DFT results

In the lab, BaO (Fm-3m) shows a smallest direct gap of 3.98 eV (NaCl type, single crystal, 2 K, direct gap at X point). We ran DFT (LDA) on rocksalt baria (space group Fm-3m) and found that its computed smallest direct gap is 1.886 eV.
When half-Heusler lanthanum platinum bismuthide is calculated with DFT-PBE, the volume is 28.2 Å³ per atom.
When the ordered Hg0.25Zn0.75S (11-20) surface (space group P3m1) (3.9 Å film) is calculated with PBE+D3(BJ), the electron affinity is 3.61 eV.
We ran DFT-PBE on a neutral F vacancy in matlockite PbFCl (24-atom cell) and found that its net spin moment of the cell is 0.999 μB and its largest spin moment on one atom is 0.105 μB.
We ran DFT (LDA) on GaAl5AsP5 (space group Cm) and found that its density of states within about 0.4 eV of the Fermi level is 0.241 states/eV per atom.
When a neutral S vacancy in a sheet of ordered GeS0.5Se0.5 (36-atom cell) is calculated with HSE06@PBE, the electron affinity is 3.61 eV.
We ran BLYP on the (010) surface of SnSi3CGe3 (space group Cm) (3.8 Å film) and found that its work function is 4.48 eV.
When the neutral Zn self-interstitial in ordered Cd0.5Zn0.5O (space group P3m1) (36-atom cell, from the pure elements) is calculated with revPBE (remark: doubtful: it includes the strain energy of another functional's geometry), the formation energy is 1.51 eV.
We ran PET-OMat-S (machine-learned potential) on Al substituting for Si in MnP-type IrSi (space group Pnma) (1 in 16) and found that its substitution energy is 0.11 eV.
We ran DFT-PBE on the wurtzite boron nitride (10-10) surface (11.1 Å film) and found that its surface energy is 1.95 J/m².
When ordered AlP0.8Sb0.2 (space group Imm2) is calculated with MS2 (remark: doubtful: it includes the strain energy of another functional's geometry), the formation energy is -0.62 eV per atom.
We ran HSE06@PBE on a 2D sheet of ordered MoS1.5Se0.5 (space group C2/m) (1 layer) (remark: doubtful) and found that its electron affinity is 3.85 eV.
We ran DFT-r2SCAN on the CaBi2 (001) surface (space group Cmcm) (9.1 Å film) and found that its mean distance to the nearest neighbour is 3.125 Å, its distance between the film's outermost nuclei is 6.939 Å and its shortest distance between two atoms is 3.013 Å.
We ran SCAN on MgCu2ZrC2 (space group P4/mmm) and found that its density of states within about 0.4 eV of the Fermi level is 0.439 states/eV per atom.
When the BeZn3S3Se (11-20) surface (space group P3m1) (5.6 Å film) is calculated with HSE03, the ionization potential is 6.58 eV.
We ran DFT-PBEsol on a Si substitutional in diamond (carbon) (1 in 32) and found that its substitution energy is 3.79 eV.
When a Br-for-Se substitution in Te2Se (space group C2) (1 in 8) is calculated with MS2 (remark: doubtful: it includes the strain energy of another functional's geometry), the substitution energy is 0.34 eV.
When a (100) slab of TiGa3 (about 8 Å thick, with Al for the outermost Ga) is calculated with DFT-PBE, the density of states within about 0.2 eV of the Fermi level is 0.736 states/eV per atom.
When CdIrO3 (space group Cmcm) is calculated with DFT-r2SCAN, the density of states within about 0.4 eV of the Fermi level is 0.323 states/eV per atom, the spin polarisation near the Fermi level is -54.54 % and the largest spin moment on one atom is 0.612 μB.
In experiments on ZnSnAs2 (I-42d), the band gap is 0.73 eV. When ZnSnAs2 (space group P3m1) is calculated with HSEsol, the computed band gap is 0.00 eV.
As measured, Co (phase not stated) has a mean surface energy of 1.95 J/m² (at melting point). When the dhcp cobalt metal (0001) surface (space group P6_3/mmc) (6.1 Å film) is calculated with PET-OMat-S (machine-learned potential), the surface energy is 2.11 J/m².
We ran SevenNet-0 (machine-learned potential) on a neutral Sb vacancy in Ga2SbAs (space group P-4m2) (32-atom cell, from the pure elements) and found that its formation energy is 1.80 eV.
When a neutral Nb vacancy (4-fold site) in Nb3Ga2 (space group P4/mbm) (30-atom cell) is calculated with DFT-r2SCAN, the density of states within about 0.4 eV of the Fermi level is 0.485 states/eV per atom.
When a 2D sheet of SnBiSbTe4 (space group C2/m) (2 layers) is calculated with rVV10, the hole mass (harmonic mean over directions) is 0.372 m_e.
We ran PET-OMAD-S (machine-learned potential) on ordered NaBr0.75Cl0.25 (space group Pm-3m) and found that its volume is 25.2 Å³ per atom.
When Mg0.2Zn0.8O (wurtzite, P63mc) is measured, the band gap is 3.58 eV (film, 300 K, UV-Vis transmittance and reflectance). We ran DFT-r2SCAN on Al substituting for Zn (site 3 of 4) in MgZn4O5 (space group R3m) (1 in 12) and found that its computed widest gap near the Fermi level is 1.234 eV and its computed gap between filled and empty levels is 0.000 eV.
When Cs2CuNbSe4 (space group Fddd) is calculated with DFT-HSE06, the computed band gap is 2.56 eV.
We ran optB88-vdW on the Pd6GeSi2 (10-10) surface (space group P-62m) (5.7 Å film) and found that its work function is 4.80 eV.
We ran DFT-PBEsol on a Si-for-B substitution in InBNSb (space group P3m1) (1 in 9) (remark: doubtful) and found that its substitution energy is 0.40 eV.
When the Na2CoGaO4 (010) surface (space group C2/m) (4.4 Å film) is calculated with r²SCAN+rVV10 (remark: doubtful: so small a gap may close between the k-points), the computed band gap is 0.03 eV.
We ran DFT-PBE on the titanium monosilicide (010) surface (space group Cmmm) (10.5 Å film) and found that its density of states within about 0.2 eV of the Fermi level is 0.704 states/eV per atom.
When SrZrO2 (space group R3m) is calculated with DFT-PBEsol (remark: without LO-TO splitting), the highest zone-center phonon frequency is 536 cm⁻¹.